Simulation summary

Within MACE-MPA-0 (machine-learned potential), InGaSb2 (P3m1, No. 156) is found to have a formation enthalpy of -0.13 eV atom⁻¹. MnFe3 (C2/m, No. 12) ([001] axis strained uniaxially by +3%) was studied in PBE, where its maximum first-shell bond length around iron equals 2.561 angstrom and its mean transverse strain ε_trans equals -0.385 %. Li2MgPb (P63/mmc, No. 194) (ε_biax = -1.2% in the (10-10) plane) was studied in SevenNet-0 (machine-learned potential), where its strain-induced change in total energy equals 0.865 meV atom⁻¹ and its mean biaxial stress (tension positive) equals -0.515 GPa. Within LDA, CaPbTi2O6 (P4/mmm, No. 123) is found to have a V/N of 11.4 Å^3/atom. Within PBEsol, In3Ga2Al3P8 (Cm, No. 8) is found to have a directional harmonic mean hole mass ⟨1/mh*⟩⁻¹ of 0.246 mₑ. cubic barium metatitanate (Pm-3m, No. 221) ([111] axis strained uniaxially by -1%) was studied in PET-MAD-S 1.6 (machine-learned potential), where its strain-induced change in total energy equals 1.233 meV atom⁻¹ and its uniaxial stress σ (positive in tension) equals -3.096 GPa. lithium niobate-type TiFeO3 was studied in WC (remark: doubtful: it includes the strain energy of another functional's geometry), where its energy per atom referenced to the R-3 structure equals 35.38 meV atom⁻¹. Sn3SiO8 (P2, No. 3) ([100] axis strained uniaxially by +2%) was studied in PBE, where its calculated direct band gap equals 1.480 eV. lanthanum yttriate (P3m1, No. 156) (at p = 20 GPa) was studied in GW (G0W0 from PBE), where its calculated direct band gap equals 5.922 eV. Within LDA, InGa2AlO6 (R3) is found to have a V/N of 9.8 Å^3/atom. BaCaRe2H18 (P-3m1, No. 164) ([0001] axis strained uniaxially by +1.2%) was studied in PBE, where its directional harmonic mean hole mass ⟨1/mh*⟩⁻¹ equals 0.670 mₑ, its strain-induced change in total energy equals 0.103 meV atom⁻¹ and its uniaxial stress σ (positive in tension) equals 0.796 GPa. SrPbZrHfO6 (I-4, No. 82) was studied in MACE-MPA-0 (machine-learned potential) (remark: without LO-TO splitting), where its ω_max(Γ) equals 763 cm^-1. HfZrMo4 (F-43m, No. 216) ([001] axis strained uniaxially by -2%) was studied in CHGNet 0.3.0 (machine-learned potential), where its V/N equals 18.3 Å^3/atom. NbHfS3Te (P3m1, No. 156) (at p = 0.5 GPa) was studied in PBE+D3(BJ), where its V/N equals 21.4 Å^3/atom. SnWTe4 (P-6m2) (+1.5% biaxial strain in the (0001) plane) was studied in rev-vdW-DF2, where its electronic DOS in a window of about ±0.2 eV centered on the Fermi energy equals 0.389 states/eV per atom and its mean biaxial stress (tension positive) equals 1.592 GPa. Within PBE, Mo2Mn4Fe11C5 (C2/m) is found to have a magnetic moment per atom of 1.10 μB per atom. Within PBEsol, KLi2F3 (Immm, No. 71) (at p = 4.5 GPa) is found to have an average electron effective mass of 0.66 mₑ. Ta3S2 (Aem2) was studied in MACE-MPA-0 (machine-learned potential), where its V/N equals 18.4 Å^3/atom. In the lab, it shows a volume of 18.05 Å³/atom (diffraction). Within PBE, Sn3Ge3N8 (C2, No. 5) (+1% strain along the [100] axis, no transverse cell relaxation) (remark: doubtful) is found to have a directional harmonic mean hole mass ⟨1/mh*⟩⁻¹ of 1.573 mₑ. Within PBEsol, La2TaAsO8 (Cm, No. 8) (ε_biax = -1% in the (001) plane) is found to have a V/N of 12.6 Å^3/atom. Within LDA, ZrSnHf2Si2O12 (C2, No. 5) ([010] axis strained uniaxially by -1%) is found to have a unit cell dimension a of 11.28 angstrom, a cell length b of 12.51 angstrom, a c-axis length of 5.938 angstrom, a calculated density of 3.781 g/cc, an average nearest-neighbor distance of 1.753 angstrom and a minimum distance from Sn to its nearest neighbors of 1.916 angstrom. Within PET-MAD-S 1.6 (machine-learned potential), Ga5InN4As2 (P3m1, No. 156) is found to have a modulus of rigidity (Hill average) of 16.70 GPa, a modulus of elasticity (Hill average) of 46.84 GPa, an elastic constant C11 of 171.4 GPa, an elastic constant C12 of 87.96 GPa, an elastic constant C13 of 26.47 GPa and an elastic constant C33 of 126.1 GPa. An isolated sheet of titanium(III) oxide chloride was studied in LDA, where its electronic DOS in a window of about ±0.2 eV centered on the Fermi energy equals 0.471 states/eV per atom. Within PBEsol, potassium aurate(III) (Cmcm, No. 63) is found to have a V/N of 19.2 Å^3/atom. Experiment gives KAuO2 (Pmmm) a volume of 15.75 Å³/atom (diffraction).